According to HSE06@PBE, YAlP<sub>2</sub> [#156] has a calculated band gap of 2.09 eV.

According to r2SCAN0, mercury telluride (HgTe) [#154] has a calculated band gap of 2.15 eV. Experimentally, HgTe (F-43m) has a band gap of 0.0 eV (300 K).

At the M05 level, CsTlO<sub>2</sub> [#166] (biaxially strained by -0.75% in the (0001) plane) shows a calculated band gap of 3.40 eV.

At the HSE06 level, K<sub>4</sub>ZnP<sub>2</sub> [#166] shows a calculated band gap of 1.75 eV.

According to r²SCAN, Ga<sub>3</sub>AsSb<sub>2</sub> [#156] (under 6 GPa) has a calculated band gap of 0.00 eV.

At the MS-B86bl level, SrNiSi [#129] shows a calculated band gap of 0.00 eV.

At the r2SCAN+D3(BJ) level, NbO [Pm-3m] (at 2.5 GPa) shows a calculated band gap of 0.00 eV. When NbO (Pm-3m) at ambient pressure is measured, the band gap is 0 eV (a metal, no gap).

At the HSE06 level, marcasite-type ruthenium ditelluride [#58] shows a calculated band gap of 1.15 eV. Experiment gives RuTe2 (phase not stated) a band gap of 0.25 eV.

At the HISS level, VMnFeSn [F-43m] (remark: doubtful) shows a calculated band gap of 1.48 eV.

According to HSE12+SOC, Ta<sub>3</sub>Nb<sub>3</sub>CN<sub>2</sub> [#156] has a calculated band gap of 0.00 eV.

According to HSE06, FeS [P63/mmc] (remark: doubtful) has a calculated band gap of 1.06 eV. In the lab, FeS (P-62c) shows a band gap of 0.1 eV (p-type).

According to PBEsol+SOC, Ag<sub>2</sub>Al<sub>3</sub> [#164] has a calculated band gap of 0.00 eV.

At the r2SCAN+D3(BJ) level, NaTaO<sub>2</sub> [#194] shows a calculated band gap of 1.88 eV.

At the HSE06 level, Ba3Hf2PbO9 [P-3m1] shows a calculated band gap of 4.64 eV.

According to HSE06, AlZr<sub>6</sub>Sn [#187] (constrained to the MgZr<sub>6</sub>Sn lattice) has a calculated band gap of 0.00 eV.

According to HSE06, B19 VPt [Pmma] (+4.5% uniaxial strain along [001]) has a calculated band gap of 0.00 eV.

At the r²SCAN level, KSrIrH<sub>6</sub> [#216] shows a calculated band gap of 3.57 eV.

According to HSE06, IrB3 [P-6m2] has a calculated band gap of 0.00 eV.

According to rVV10, Ag<sub>2</sub>ZnSiO<sub>4</sub> [#7] (+0.5% axial strain in the [001] direction) has a calculated band gap of 0.51 eV.

According to optB88-vdW, LiNbTe2 [P63/mmc] has a calculated band gap of 0.52 eV.

According to HSE12s, 2H-BaNiO3 [P63/mmc] (+1.5% biaxial strain in the (10-10) plane) has a calculated band gap of 3.46 eV.

At the r2SCAN+SOC level, La<sub>2</sub>PtNiZn<sub>4</sub> [#38] shows a calculated band gap of 0.00 eV.

At the r2SCAN+SOC level, strontium hexafluorogermanate (SrGeF<sub>6</sub>) [#225] (biaxially strained by +1.2% in the (111) plane) shows a calculated band gap of 7.25 eV.

At the HSEsol+SOC level, Ti<sub>2</sub>Pd<sub>2</sub>NiCuZn<sub>2</sub> [#115] shows a calculated band gap of 0.00 eV.

According to LDA (VWN), Ba<sub>2</sub>ZrNbO<sub>6</sub> [#225] (under 6 GPa) has a calculated band gap of 0.00 eV.

At the HSE03 level, AgPt<sub>2</sub>Zn [#119] shows a calculated band gap of 0.00 eV.

At the HSE06 level, LuAlSi<sub>2</sub> [#164] shows a calculated band gap of 0.00 eV.

At the HSE06 level, zinc silicate (Zn<sub>2</sub>SiO<sub>4</sub>) [#36] shows a calculated band gap of 4.18 eV. Measurements on Zn2SiO4 (willemite, R-3) find a band gap of 5.4 eV.

According to r2SCAN+rVV10, NaLuTe<sub>2</sub> [#166] has a calculated band gap of 1.57 eV.

At the HSE06 level, Al4P3As [P-4m2] (+0.8% uniaxial strain along [100]) shows a calculated band gap of 2.09 eV.

At the CAM-B3LYP level, CdHg<sub>2</sub>Zn<sub>2</sub>Se<sub>5</sub> [#119] (biaxially strained by -1% in the (001) plane) shows a calculated band gap of 3.22 eV.

At the HSE06 level, In<sub>3</sub>Al<sub>4</sub>P<sub>7</sub> [#160] (constrained to the In<sub>3</sub>Al<sub>4</sub>As<sub>7</sub> lattice) shows a calculated band gap of 1.85 eV.